Calculated properties

| Crystal | Space group | System | Theory | Remark | Result | measured |
|---|---|---|---|---|---|---|
| 1T-SnSe2 | P-3m1, trigonal | - | r2SCAN+rVV10 | - | theoretical bandgap energy 0.89 eV | band gap = 1.0 eV (n-type) |
| TaGe2Sb | R3m, rhombohedral | under biaxial strain of +2% in the (0001) plane | r2SCAN | - | a-axis length 3.801 Å; lattice constant c 20.49 Å; crystallographic density Dx 8.702 g cm⁻³; avg. NN distance rNN 2.667 Å; distance from germanium to the closest atom in its first coordination shell 2.582 Å; maximum distance from Ge to its first-shell neighbors 2.668 Å | - |
| InPN2 | P3m1, trigonal | constrained to the InBN2 lattice | PBEsol | - | density of states within about 0.2 eV of the Fermi energy 0.429 states/eV per atom; mean Fermi speed 3.288 10⁵ m/s | - |
| SnMo3S8 | P-6m2, hexagonal | - | PBE | - | density of states within about 0.4 eV of the Fermi energy 0.086 states/eV per atom | - |
| Mg2ZnO3 | P-3m1, trigonal | under biaxial strain of +2% in the (0001) plane | PBEsol | - | strain energy 5.959 meV per atom; direction-averaged in-plane stress σip (positive for tension) 4.271 GPa | - |
| Rb2Ni3S4 | Fmmm, orthorhombic | -1.5% [010] uniaxial strain | vdW-DF-cx | doubtful | effective mass of electrons 1.11 m_e | - |
| InGaAsSb | P3m1, trigonal | constrained to the InAlAsSb lattice | PET-MAD-S 1.6 (machine-learned potential) | - | G_VRH 28.38 GPa; VRH-averaged elastic modulus E 71.68 GPa; C11 91.35 GPa; C12 34.73 GPa; C13 22.63 GPa; C33 110.5 GPa | - |
| WN | P63/mmc, hexagonal | under biaxial strain of -3% in the (0001) plane | PET-OMat-S (machine-learned potential) | - | strain energy 48.06 meV per atom; direction-averaged in-plane stress σip (positive for tension) -26.74 GPa | - |
| B1-MoN | Fm-3m | - | PET-MAD-S 1.6 (machine-learned potential) | - | volume per atom 10.1 Å³/atom | MoN (P63mc): volume = 10.01 Å³/atom (diffraction) |
| ordered Si1.5Ge1.5N4 | P-6, hexagonal | - | r2SCAN | - | theoretical minimum vertical band gap 3.765 eV | - |
| Sb2SeTe2 | - | sheet, +1.5% uniaxial strain along a shortest lattice vector, other dimensions held | r2SCAN | - | effective mass of electrons 0.12 m_e | - |
| Ho4Gd2Ni2Al | Immm, orthorhombic | - | PBE+U | - | volume per atom 24.8 Å³/atom | - |